Ga5N3As2 (R3m) | vdW-DF-cx | volume per atom: 16 Å³/atom
AgSTe (P1, #1) | PBEsol | volume per atom: 25 Å³/atom
Al2Te4Zn (P-42m, #111) | PBEsol | volume per atom: 30 Å³/atom
ordered La3As1.5P0.5 (Cm, #8), +0.5% axial strain in the [100] direction | PBEsol | volume per atom: 32 Å³/atom
AlAuC2V4 (P-6m2, #187) | r2SCAN | volume per atom: 12 Å³/atom
LaFe2C2 (I4/mmm), +1.5% biaxial strain in the (001) plane | PBEsol | volume per atom: 12 Å³/atom
Ba2Sb (I4/mmm, #139) | PET-MAD-S 1.6 (machine-learned potential) | volume per atom: 43 Å³/atom
matlockite-type BaClF (P4/nmm, #129) | PET-MAD-S 1.6 (machine-learned potential) | volume per atom: 23 Å³/atom; vs measured: volume = 23.25 Å³/atom (diffraction)
KRb4CuO2Se (P4/mmm) | HSE06 | volume per atom: 31 Å³/atom
Ga2Te3 (I41md, #109) | PBEsol | volume per atom: 34 Å³/atom
Au | EAM (force field) | volume per atom: 18 Å³/atom; vs measured: volume = 16.96 Å³/atom (diffraction)
InNTi2 (P63/mmc, #194) | rev-vdW-DF2 | volume per atom: 14 Å³/atom
ordered AlAs0.5Sb0.5 (P3m1, #156), +1% isotropic strain within the (0001) plane | r2SCAN+rVV10 | volume per atom: 26 Å³/atom
SnSi3 (P-4m2), at 2 GPa | WC | volume per atom: 23 Å³/atom
Hf4InN2Sn (P-6m2, #187) | LDA | volume per atom: 16 Å³/atom
Hf4Ru (I4/m, #87), at 6 gigapascals | PBEsol | volume per atom: 19 Å³/atom